Rh3LuB2 [No. 191] / DFT (PBEsol) (remark: without LO-TO splitting) / top optical phonon: 625 cm-1
AlInGa2As3Sb [Amm2] / PET-MAD-S 1.6 (machine-learned potential) (remark: without LO-TO splitting) / top optical phonon: 321 cm-1
4H-Ge, +2.4% biaxial strain in the (11-20) plane / GFN1-xTB (tight binding) (remark: without LO-TO splitting) / top optical phonon: 225 cm-1; vs measured: unstrained Ge (diamond, Fd-3m): highest zone-centre phonon = 300.7 cm⁻¹ (single crystal, 298 K, Raman scattering)
SnS2 [No. 166], -0.8% biaxial strain in the (0001) plane / rVV10 (remark: without LO-TO splitting) / top optical phonon: 335 cm-1; vs measured: unstrained SnS2 (P-3m1): highest zone-centre phonon = 339 cm⁻¹ (single crystal, room-temperature far-infrared reflectivity)
rock-salt PbSe [No. 225] / r2SCAN+rVV10 (remark: without LO-TO splitting) / top optical phonon: 44 cm-1; vs measured: zone-centre TO phonon = 5.4 meV (far-infrared reflection)
LaBa2AsO6 [No. 225] / DFT (PBEsol) (remark: without LO-TO splitting) / top optical phonon: 728 cm-1
LiBaAs [P-6m2] / PET-MAD-S 1.6 (machine-learned potential) (remark: without LO-TO splitting) / top optical phonon: 345 cm-1
AlMnRh2 [No. 123] / MACE-MPA-0 (machine-learned potential) (remark: without LO-TO splitting) / top optical phonon: 297 cm-1
MgTaRu2 [P4/mmm] / DFT (r2SCAN) (remark: without LO-TO splitting) / top optical phonon: 328 cm-1
layered hexagonal MoMgN2, +2.4% biaxial strain in the (11-20) plane / PET-OMat-S (machine-learned potential) (remark: without LO-TO splitting) / top optical phonon: 715 cm-1
Pb2GeSi9 [P3m1] / hybrid DFT (HSE06) (remark: without LO-TO splitting) / top optical phonon: 480 cm-1
GaZnNiSr [No. 160], on the lattice of SrAgZnGa / DFT (r2SCAN) (remark: without LO-TO splitting) / top optical phonon: 171 cm-1
Al2ZnSc3 [No. 123], +1.5% biaxial strain in the (110) plane / DFT (r2SCAN) (remark: without LO-TO splitting) / top optical phonon: 280 cm-1
hR24-WB3 [No. 166] / HISS+SOC (remark: without LO-TO splitting) / top optical phonon: 1020 cm-1
Zn4AgInSc6 [No. 139] / DFT (r2SCAN) (remark: without LO-TO splitting) / top optical phonon: 247 cm-1
LaY2NC2 [P-3m1], +2% biaxial strain in the (0001) plane, other dimensions held / PET-OMAD-S (machine-learned potential) (remark: without LO-TO splitting) / top optical phonon: 505 cm-1